Simulation summary

BaSe3 [P-421m]
functional: optB86b-vdW
volume: 28 Å³ per atom
measured: volume 28.15 Å³/atom (diffraction)

ordered In0.6Ga0.4P0.8Sb0.2 [Cm]
functional: HSE06
mean distance from In to its 4 nearest neighbours: 2.578 Å
mean distance from Ga to its 4 nearest neighbours: 2.480 Å

VS2 [P6_3mc]
functional: rVV10+SOC
net magnetic moment: 0.2 μB per atom

BSi2As [I-42d], (100) plane strained biaxially by -0.5%
functional: HSE06
calculated band gap: 0.6 eV

NaTlBa2Br6 [R3]
functional: AM05
calculated band gap: 4.1 eV

AgCuZnSnSe4 [I-4]
functional: PET-OMat-S (machine-learned potential)
formation energy: -0.4 eV per atom

B3N2P [I-4m2]
functional: PBEsol
mean electron effective mass: 0.41 electron masses

ordered Mg0.25Cd0.5Zn0.25Te [R3m]
functional: r²SCAN
formation energy: -0.7 eV per atom

Zr6InGa2N3 [C2/m]
functional: r²SCAN
lowest optical phonon at the zone centre (negative if imaginary): 81.79 cm⁻¹

W2MoSi6 [C222]
functional: PBEsol+DMFT
largest lasting moment of a d shell in the paramagnet: 0.054 μB
largest instantaneous moment of a d shell: 1.671 μB

Ba3Sb2O8 [R-3m], (0001) plane strained biaxially by -1.2%
functional: r²SCAN
remark: without LO-TO splitting
highest zone-center phonon frequency: 772 cm⁻¹

ScInCu2O4 [P-6m2], 2:2 superlattice
functional: PET-MAD-S 1.6 (machine-learned potential)
mean lattice thermal conductivity at 300 K: 14.01 W/(m K)
lattice thermal conductivity across the c axis at 300 K: 12.72 W/(m K)
lattice thermal conductivity along the c axis at 300 K: 16.57 W/(m K)
mean lattice thermal conductivity at 300 K with a single isotope of each element: 14.25 W/(m K)

Pb3Hf2SnO9 [P3m1]
functional: PBEsol
elastic Debye temperature: 347.0 K

ordered Mg0.5Hg0.25Zn0.25Te [Pmm2]
functional: HSE06
remark: without LO-TO splitting
highest zone-center phonon frequency: 262 cm⁻¹

MgTlO6I [P312], at p = 16 GPa
functional: r²SCAN
volume: 11 Å³ per atom

YPd2Ge2 [I4/mmm], uniaxial strain ∥ [100]: -0.5%
functional: HSE06
density of states within about 0.2 eV of the Fermi level: 0.366 states/eV per atom
energy relative to the unstrained cell: 0.255 meV/atom
uniaxial stress, positive in tension: -0.614 GPa